Computed values

Q: What does r2SCAN give for ZrTa4S (P4/nmm)?
A: The mean surface energy of the equilibrium shape is 0.42 J/m², the share of the equilibrium shape on its main form of face is 86 %, the flatness of the equilibrium shape is 11.60, the elongation of the equilibrium shape is 1 and the sphericity of the equilibrium shape is 0.41.

Task: estimate the r2SCAN result for Li₃Ga₇N₈(100) surface (Pmc2₁) (remark: may be polar).
Answer: surface energy 1.6 J/m2

Q: What does r2SCAN give for TiIr(001) surface (Cmcm)?
A: The work function is 4.5 eV.

Q: What does HSE06 give for AgGaO2 (Pna21)?
A: The net magnetic moment is 0.0 μB/atom.

Q: What does r2SCAN give for the (001) surface of TaW2Pd (P4/mmm)?
A: The surface energy is 2.0 J/m2.

Q: What does r2SCAN give for the (0001) surface of YPt2Al (P63/mmc)?
A: The surface energy is 1.5 J/m2.

Task: estimate the r²SCAN+rVV10 result for the (0001) surface of Bi2MgTe4 (R-3m).
Answer: surface energy 0.1 J/m2

Q: What does r²SCAN+rVV10 give for Hg₅(SO₄)S₄ (P1)?
A: The calculated band gap is 1.8 eV.

Task: estimate the r²SCAN+rVV10 result for HoErTaB₆(11-21) surface (P-6m2).
Answer: work function 3.7 eV

Q: What does an estimate of Ce³⁺'s light (PBEsol ΔSCF and a learned potential's force constants, scaled to measurement) give for lithium strontium orthosilicate (P3₁21)?
A: The estimated energy of Ce³⁺'s 5d-4f emission is 3.04 eV.

Task: estimate the r²SCAN+rVV10 result for Bi₁₂SbO₂₀ (I23).
Answer: formation energy -1.3 eV/atom

Q: What does r²SCAN+rVV10 give for BaLa₁₆As₁₅ (Fm-3m) (spin-unpolarized)?
A: The volume is 26 Å³/atom.

Q: What does r²SCAN+rVV10 give for NaNbTe₂ (R3m)?
A: The formation energy is -0.8 eV/atom.

Q: What does r2SCAN give for NaAlC (P4/nmm)?
A: The bulk modulus is 81 GPa.

Q: What does r²SCAN+rVV10 give for K2C2O4 (P21/c)?
A: The density is 2.50 g/cm³ and the cohesive energy is 5.30 eV/atom.

Task: estimate the HSE06 result for Li₄CdGe₂Te₂Se₅ (P1).
Answer: calculated least direct gap 2.48 eV and calculated band gap with spin-orbit coupling 2.32 eV

Task: estimate the r²SCAN+rVV10 result for a neutral Ra vacancy defect in LiRaBiTe₃ (Cmcm).
Answer: change of the net moment by a vacancy 0.00 μB

Task: estimate the r2SCAN result for the (01-15) surface of SrTa2N2 (R-3m).
Answer: surface energy 1.1 J/m2

Task: estimate the r2SCAN result for a neutral N vacancy in Be3ScN3 (P63/mmc) (N-rich).
Answer: formation energy 4.3 eV

Task: estimate the r2SCAN result for KLaVO₄(001) surface (P4/nmm).
Answer: ionization energy 1.6 eV

Task: estimate the r2SCAN result for the (11-23) surface of Y2OsIr3 (R-3m).
Answer: work function 4.0 eV

Task: estimate the HSE06 result for delafossite silver aluminate (R-3m).
Answer: calculated least direct gap 4.14 eV and calculated band gap with spin-orbit coupling 2.82 eV
In experiments on it, the optical gap is 3.6 eV (powder, diffuse reflectance).

Q: What does r2SCAN give for Cu₇Zr₁₆N₁₆Se₁₂ (Pm)?
A: The formation energy is -1.5 eV/atom.

Task: estimate the r2SCAN result for RuIrZn₆(20-21) surface (P-3m1).
Answer: surface energy 1.4 J/m2